Simulation summary

Cd2 Mg2 S5 Zn1 [No. 160]
functional: PBEsol
volume: 18.0 Å³ per atom

Cd1 Hg2 Mg1 Te4 [No. 156]
functional: PET-OMat-S (machine-learned potential)
volume: 36.2 Å³ per atom

Ag7 Ga2 [No. 164], uniaxial strain ∥ [0001]: +1%
functional: r²SCAN-L
volume: 17.6 Å³ per atom

Co3Ni2AgIn2 [R3m]
functional: SevenNet-0 (machine-learned potential)
volume: 14.1 Å³ per atom

Au3 Cu3 Pd2 [No. 10]
functional: MACE-MPA-0 (machine-learned potential)
volume: 15.3 Å³ per atom

Ni2CoAl3 [Cmmm]
functional: PBEsol
volume: 11.6 Å³ per atom

Ba2 Nb1 O6 Y1 [No. 225], uniaxial strain ∥ [111]: -0.5%
functional: PBEsol
volume: 14.8 Å³ per atom
experimental value: unstrained Ba2 Nb1 O6 Y1 (Fm-3m): volume = 14.99 Å³/atom (diffraction)

C4H8N10O8 [P-1], at 4.5 GPa
functional: r²SCAN+D3(BJ)
volume: 8.2 Å³ per atom
experimental value: C4H8N10O8 (P-1) at ambient pressure: volume = 9.79 Å³/atom (296 K, diffraction)

C1 Na1 [No. 187]
functional: r2SCAN
volume: 13.1 Å³ per atom
experimental value: C1 Na1 (I41/acd): volume = 18.12 Å³/atom (diffraction)

chalcopyrite MgSiP2 [I-42d], +0.5% uniaxial strain along [100]
functional: HSE06
volume: 20.7 Å³ per atom
experimental value: unstrained MgSiP2 (I-42d): volume = 20.65 Å³/atom (diffraction)

Ge3 Nb2 Zr2 [No. 12]
functional: HISS
volume: 18.2 Å³ per atom

Al1 In4 Mg2 Sn4 Zn1 [No. 23]
functional: HSE06
volume: 25.0 Å³ per atom

Au2 P1 Se1 [No. 166]
functional: PET-MAD-S 1.6 (machine-learned potential)
volume: 18.7 Å³ per atom

Ba1 Co2 O3 [No. 65]
functional: PET-OMat-S (machine-learned potential)
volume: 15.5 Å³ per atom

Ag4 Al1 Ga5 [No. 123]
functional: r2SCAN
volume: 16.9 Å³ per atom

C$_{5}$H$_{4}$N$_{2}$O$_{2}$ [No. 11], uniaxial strain ∥ [010]: -3%
functional: r²SCAN+D3(BJ)
volume: 9.2 Å³ per atom
experimental value: unstrained C5H4N2O2 (P21/m): volume = 10.17 Å³/atom (293 K, diffraction)

As1 Sb2 Se1 Y4 [No. 10]
functional: PBEsol
volume: 26.0 Å³ per atom

RhPd4Zn5 [P4/mmm]
functional: r2SCAN
volume: 13.8 Å³ per atom

Cr3 Si1 [No. 225]
functional: PBEsol
volume: 11.2 Å³ per atom
experimental value: Cr3 Si1 (Pm-3n): volume = 11.81 Å³/atom (diffraction)

Ge1 Se4 Sn3 [No. 160], uniaxial strain ∥ [0001]: -0.5%
functional: PBEsol
volume: 25.8 Å³ per atom

CsCl-type InTe
functional: HSE06
volume: 28.1 Å³ per atom
experimental value: InTe (Fm-3m): volume = 29.22 Å³/atom (diffraction)

As1 Fe3 [No. 221]
functional: HSE06
volume: 13.1 Å³ per atom

Ge6 S2 Se3 Sn1 Te2 [No. 44]
functional: PBEsol
volume: 23.2 Å³ per atom

Ba2Cu2Te2Se [C2/m]
functional: HSE06
volume: 33.3 Å³ per atom

La2Ni2SnSiN2 [P4mm]
functional: r²SCAN-L
volume: 16.7 Å³ per atom

In1 Nb3 Ru4 [No. 166]
functional: r2SCAN
volume: 15.9 Å³ per atom

Al2 Ga2 S1 Se3 [No. 156], under 3 GPa pressure
functional: PBEsol+D3
volume: 21.9 Å³ per atom

InS [Pnnm], -3% uniaxial strain along [100]
functional: HSE06
volume: 24.9 Å³ per atom
experimental value: unstrained InS (Pnnm): volume = 23.29 Å³/atom (diffraction)

titanite-type CaGe$_{2}$O$_{5}$ [No. 15], under 12 GPa pressure
functional: PBEsol
volume: 10.6 Å³ per atom
experimental value: CaGe2O5 (P1) at ambient pressure: volume = 11.28 Å³/atom (diffraction)

delta′-Ti$_{2}$N [No. 141]
functional: PET-MAD-S 1.6 (machine-learned potential)
volume: 12.6 Å³ per atom
experimental value: volume = 12.58 Å³/atom (diffraction)

C$_{16}$H$_{15}$ [No. 2], under 1.5 GPa pressure
functional: r²SCAN+D3(BJ)
volume: 7.8 Å³ per atom

Al1 Au1 Se4 Si1 [No. 82]
functional: MACE-MPA-0 (machine-learned potential)
volume: 24.9 Å³ per atom